Calculated properties

| Formula | Space group | Functional | Result | measured |
|---|---|---|---|---|
| FeV2O4 | Fd-3m | DFT-r2SCAN | modulus of elasticity in shear (isotropic) 67.9 GPa; polycrystalline elastic modulus E 183 GPa; isotropic Poisson ratio ν 0.348; elastic stiffness constant C11 285 GPa; elastic stiffness constant C12 159 GPa; elastic stiffness constant C13 159 GPa | - |
| rock-salt BaSe | - | vdW-DF2 | modulus of elasticity in shear (isotropic) 20.8 GPa; polycrystalline elastic modulus E 51.9 GPa; isotropic Poisson ratio ν 0.247; elastic stiffness constant C11 77.4 GPa; elastic stiffness constant C12 12.7 GPa; elastic stiffness constant C13 12.7 GPa | - |
| rock-salt KCl | - | AM05 | modulus of elasticity in shear (isotropic) 9.11 GPa; polycrystalline elastic modulus E 22.9 GPa; isotropic Poisson ratio ν 0.255; elastic stiffness constant C11 34.6 GPa; elastic stiffness constant C12 6.1 GPa; elastic stiffness constant C13 6.1 GPa | shear modulus 9.44 GPa, Young's modulus 24 GPa (single crystal, 298 K, forged), Poisson's ratio 0.273 (rock salt, single crystal, 298 K, Hill average of single-crystal elastic constants, ultrasonic pulse), C11 39.8 GPa (rock-salt, single crystal, 293 K), C12 6.9 GPa (sylvite, single crystal, 298 K) |
| rock-salt PbSe | - | optB88-vdW | modulus of elasticity in shear (isotropic) 28.0 GPa; polycrystalline elastic modulus E 70.8 GPa; isotropic Poisson ratio ν 0.262; elastic stiffness constant C11 126 GPa; elastic stiffness constant C12 11.6 GPa; elastic stiffness constant C13 11.6 GPa | shear modulus 25.4 GPa, Young's modulus 65.2 GPa (300 K, from measured sound speeds, ultrasonic pulse-echo), Poisson's ratio 0.291 (isotropic average of measured elastic constants), C11 117.8 GPa (cubic, single crystal, 298 K), C12 19 GPa (300 K) |
| Bi2 Mn1 Te4 | R-3m, no. 166 | vdW-DF-cx | modulus of elasticity in shear (isotropic) 20.7 GPa; polycrystalline elastic modulus E 52.3 GPa; isotropic Poisson ratio ν 0.264; elastic stiffness constant C11 69.9 GPa; elastic stiffness constant C12 23.0 GPa; elastic stiffness constant C13 26.2 GPa | - |
| B1 Be4 | P4/nmm, no. 129 | SCAN | modulus of elasticity in shear (isotropic) 156 GPa; polycrystalline elastic modulus E 341 GPa; isotropic Poisson ratio ν 0.0947; elastic stiffness constant C11 382 GPa; elastic stiffness constant C12 -12.9 GPa; elastic stiffness constant C13 52.3 GPa | shear modulus 135 GPa (ceramic, contains BeO and BeB2 impurities and some porosity), Poisson's ratio 0.094 (ceramic, 1.5% voids) |
| Mg7Si4O14(OH)2 | C2 | SCAN | modulus of elasticity in shear (isotropic) 98.6 GPa; polycrystalline elastic modulus E 243 GPa; isotropic Poisson ratio ν 0.230 | - |
| antifluorite Mg2Ge | Fm-3m | optB88-vdW | modulus of elasticity in shear (isotropic) 44.3 GPa; polycrystalline elastic modulus E 103 GPa; isotropic Poisson ratio ν 0.165; elastic stiffness constant C11 112 GPa; elastic stiffness constant C12 21.3 GPa; elastic stiffness constant C13 21.3 GPa | shear modulus 46.9 GPa (single crystal, isotropic average of measured single-crystal elastic constants), C11 117.9 GPa, C12 23 GPa |
| tetragonal CsPb2Br5 | I4/mcm, no. 140 | r2SCAN0 | modulus of elasticity in shear (isotropic) 8.94 GPa; polycrystalline elastic modulus E 22.1 GPa; isotropic Poisson ratio ν 0.238; elastic stiffness constant C11 31.2 GPa; elastic stiffness constant C12 18.0 GPa; elastic stiffness constant C13 7.1 GPa | - |
| B2 CoAl | Pm-3m, no. 221 | DFT-r2SCAN | modulus of elasticity in shear (isotropic) 137 GPa; polycrystalline elastic modulus E 327 GPa; isotropic Poisson ratio ν 0.192; elastic stiffness constant C11 323 GPa; elastic stiffness constant C12 104 GPa; elastic stiffness constant C13 104 GPa | Young's modulus 294 GPa (B2) |
| Ge3 O11 Pb5 | P3, no. 143 | vdW-DF2 | modulus of elasticity in shear (isotropic) 20.5 GPa; polycrystalline elastic modulus E 51.6 GPa; isotropic Poisson ratio ν 0.259; elastic stiffness constant C11 65.1 GPa; elastic stiffness constant C12 25.8 GPa; elastic stiffness constant C13 16.1 GPa | shear modulus 23.91 GPa (trigonal, single crystal, 298 K, Hill average of single-crystal constants, adiabatic, resonance), Poisson's ratio 0.249 (trigonal, single crystal, 298 K, Hill average of single-crystal constants, adiabatic, ultrasonic pulse), C11 68 GPa (298 K, ultrasonic), C12 25.7 GPa (298 K, ultrasonic), C13 18.9 GPa (298 K, ultrasonic) |
| β-Ga2O3 | C2/m, no. 12 | BEEF-vdW | modulus of elasticity in shear (isotropic) 67.7 GPa; polycrystalline elastic modulus E 177 GPa; isotropic Poisson ratio ν 0.303; elastic stiffness constant C11 206 GPa; elastic stiffness constant C12 108 GPa; elastic stiffness constant C13 106 GPa | shear modulus 88 GPa (β, Voigt average from measured single-crystal stiffnesses), Young's modulus 209.3 GPa (single crystal, resonant ultrasound spectroscopy), Poisson's ratio 0.295 (β, single crystal) |
| gamma'-MoC | P63/mmc | DFT-r2SCAN | modulus of elasticity in shear (isotropic) 141 GPa; polycrystalline elastic modulus E 372 GPa; isotropic Poisson ratio ν 0.322; elastic stiffness constant C11 537 GPa; elastic stiffness constant C12 166 GPa; elastic stiffness constant C13 315 GPa | MoC (hexagonal): Poisson's ratio 0.204 |
| B1 C1 Mo2 | Cmcm, no. 63 | RPBE | modulus of elasticity in shear (isotropic) 181 GPa; polycrystalline elastic modulus E 454 GPa; isotropic Poisson ratio ν 0.252; elastic stiffness constant C11 508 GPa; elastic stiffness constant C12 196 GPa; elastic stiffness constant C13 204 GPa | Young's modulus 460 GPa (orthorhombic) |
| CsCl-type TmZn | - | PBE0 | modulus of elasticity in shear (isotropic) 44.4 GPa; polycrystalline elastic modulus E 110 GPa; isotropic Poisson ratio ν 0.235; elastic stiffness constant C11 107 GPa; elastic stiffness constant C12 50.2 GPa; elastic stiffness constant C13 50.2 GPa | shear modulus 38.1 GPa (single crystal, 300 K, Hill average of measured single-crystal elastic constants), Young's modulus 97 GPa (single crystal, 300 K, Hill average of measured single-crystal elastic constants), Poisson's ratio 0.27 (single crystal, 300 K, Hill average of measured single-crystal elastic constants), C11 103 GPa (300 K), C12 55.23 GPa (300 K) |
| antifluorite Mg2Si | - | DFT-PBEsol | modulus of elasticity in shear (isotropic) 46.8 GPa; polycrystalline elastic modulus E 110 GPa; isotropic Poisson ratio ν 0.174; elastic stiffness constant C11 119 GPa; elastic stiffness constant C12 24.6 GPa; elastic stiffness constant C13 24.6 GPa | shear modulus 47.6 GPa (Voigt average from measured stiffnesses), Young's modulus 117.7 GPa, Poisson's ratio 0.18, C11 121 GPa (single crystal, 298 K, adiabatic), C12 22 GPa (single crystal, 298 K, adiabatic) |
| hP12-WB2 | - | revPBE | modulus of elasticity in shear (isotropic) 219 GPa; polycrystalline elastic modulus E 532 GPa; isotropic Poisson ratio ν 0.218; elastic stiffness constant C11 579 GPa; elastic stiffness constant C12 144 GPa; elastic stiffness constant C13 184 GPa | - |
| B6 Ba1 | Pm-3m, no. 221 | r2SCAN+rVV10 | modulus of elasticity in shear (isotropic) 141 GPa; polycrystalline elastic modulus E 323 GPa; isotropic Poisson ratio ν 0.146; elastic stiffness constant C11 402 GPa; elastic stiffness constant C12 26.5 GPa; elastic stiffness constant C13 26.5 GPa | Young's modulus 385.4 GPa (293 K) |
| forsterite (Mg2SiO4) | Pnma | B3LYP | modulus of elasticity in shear (isotropic) 77.6 GPa; polycrystalline elastic modulus E 193 GPa; isotropic Poisson ratio ν 0.243; elastic stiffness constant C11 195 GPa; elastic stiffness constant C12 70.0 GPa; elastic stiffness constant C13 61.4 GPa | shear modulus 81.2 GPa (olivine, single crystal, 298 K, Hill average of single-crystal constants, resonance), Young's modulus 198 GPa (296 K, from the bulk modulus and Poisson's ratio measured by Chung), Poisson's ratio 0.242 (296 K, quoted from Chung) |
| Al1 C3 Ta4 | P63/mmc, no. 194 | LAK | modulus of elasticity in shear (isotropic) 157 GPa; polycrystalline elastic modulus E 390 GPa; isotropic Poisson ratio ν 0.239; elastic stiffness constant C11 485 GPa; elastic stiffness constant C12 141 GPa; elastic stiffness constant C13 136 GPa | shear modulus 132 GPa (β, 413 MAX phase), Young's modulus 324 GPa (β, 413 MAX phase), Poisson's ratio 0.23 (β) |
| γ-Ni31Si12 | - | DFT (LDA) | modulus of elasticity in shear (isotropic) 77.9 GPa; polycrystalline elastic modulus E 211 GPa; isotropic Poisson ratio ν 0.356; elastic stiffness constant C11 364 GPa; elastic stiffness constant C12 200 GPa; elastic stiffness constant C13 177 GPa | Ni31Si12 (P321): Young's modulus 177 GPa (average for polycrystalline thin film) |
| F3 Mn1 Na1 | Pnma, no. 62 | r2SCAN+D4 | modulus of elasticity in shear (isotropic) 28.5 GPa; polycrystalline elastic modulus E 74.9 GPa; isotropic Poisson ratio ν 0.316; elastic stiffness constant C11 128 GPa; elastic stiffness constant C12 45.4 GPa; elastic stiffness constant C13 56.7 GPa | - |
| YLF (LiYF4) | - | PBE0 | modulus of elasticity in shear (isotropic) 35.5 GPa; polycrystalline elastic modulus E 93.5 GPa; isotropic Poisson ratio ν 0.316; elastic stiffness constant C11 125 GPa; elastic stiffness constant C12 54.1 GPa; elastic stiffness constant C13 61.7 GPa | shear modulus 32 GPa, Young's modulus 75 GPa (tetragonal, single crystal, 300 K), Poisson's ratio 0.33 (tetragonal), C11 121 GPa (tetragonal, single crystal, 298 K), C12 60.9 GPa (tetragonal, single crystal, 298 K), C13 52.6 GPa (tetragonal, single crystal, 298 K) |
| B1 NbC | - | RPBE | modulus of elasticity in shear (isotropic) 199 GPa; polycrystalline elastic modulus E 486 GPa; isotropic Poisson ratio ν 0.221; elastic stiffness constant C11 634 GPa; elastic stiffness constant C12 119 GPa; elastic stiffness constant C13 119 GPa | shear modulus 198 GPa (room-temperature experiment of Brown et al. 1966), Young's modulus 580 GPa, Poisson's ratio 0.22 (298 K), C11 620 GPa (rock salt, single crystal), C12 200 GPa (rock salt, single crystal) |
| perovskite YTiO3 | Pnma, no. 62 | DFT-HSE06 | modulus of elasticity in shear (isotropic) 74.6 GPa; polycrystalline elastic modulus E 198 GPa; isotropic Poisson ratio ν 0.326; elastic stiffness constant C11 312 GPa; elastic stiffness constant C12 163 GPa; elastic stiffness constant C13 163 GPa | - |
| B21 W5 | P63/m, no. 176 | revPBE+D3 | modulus of elasticity in shear (isotropic) 260 GPa; polycrystalline elastic modulus E 605 GPa; isotropic Poisson ratio ν 0.162 | - |
| bertrandite Be4Si2O7(OH)2 | - | r2SCAN0 | modulus of elasticity in shear (isotropic) 82.6 GPa; polycrystalline elastic modulus E 184 GPa; isotropic Poisson ratio ν 0.111; elastic stiffness constant C11 240 GPa; elastic stiffness constant C12 8.3 GPa; elastic stiffness constant C13 25.8 GPa | - |
| C14 TiCr2 | - | vdW-DF-cx | modulus of elasticity in shear (isotropic) 73.4 GPa; polycrystalline elastic modulus E 197 GPa; isotropic Poisson ratio ν 0.345; elastic stiffness constant C11 333 GPa; elastic stiffness constant C12 152 GPa; elastic stiffness constant C13 158 GPa | - |
| scheelite-type BaMoO4 | I41/a, no. 88 | optB88-vdW | modulus of elasticity in shear (isotropic) 25.9 GPa; polycrystalline elastic modulus E 68.4 GPa; isotropic Poisson ratio ν 0.322; elastic stiffness constant C11 97.8 GPa; elastic stiffness constant C12 57.1 GPa; elastic stiffness constant C13 45.6 GPa | - |
| chalcopyrite CdGeAs2 | - | DFT-PBEsol | modulus of elasticity in shear (isotropic) 28.9 GPa; polycrystalline elastic modulus E 74.9 GPa; isotropic Poisson ratio ν 0.294; elastic stiffness constant C11 88.8 GPa; elastic stiffness constant C12 47.3 GPa; elastic stiffness constant C13 48.5 GPa | shear modulus 29.5 GPa, Young's modulus 76.2 GPa, Poisson's ratio 0.315, C11 98 GPa (single crystal), C12 60.5 GPa (single crystal), C13 59.6 GPa (single crystal) |
| fcc Ir | Fm-3m, no. 225 | vdW-DF3-opt2 | modulus of elasticity in shear (isotropic) 229 GPa; polycrystalline elastic modulus E 569 GPa; isotropic Poisson ratio ν 0.242; elastic stiffness constant C11 610 GPa; elastic stiffness constant C12 246 GPa; elastic stiffness constant C13 246 GPa | shear modulus 200 GPa, Young's modulus 528 GPa (fcc, 293 K), Poisson's ratio 0.26, C11 580 GPa (single crystal, 300 K), C12 242 GPa (single crystal, 300 K) |
| rhombohedral Sb2Te3 | R-3m, no. 166 | SCAN | modulus of elasticity in shear (isotropic) 11.5 GPa; polycrystalline elastic modulus E 27.9 GPa; isotropic Poisson ratio ν 0.215; elastic stiffness constant C11 62.6 GPa; elastic stiffness constant C12 18.2 GPa; elastic stiffness constant C13 6.5 GPa | shear modulus 18 GPa (polycrystal, 300 K, resonant ultrasound), Young's modulus 45 GPa (polycrystal, 300 K, resonant ultrasound) |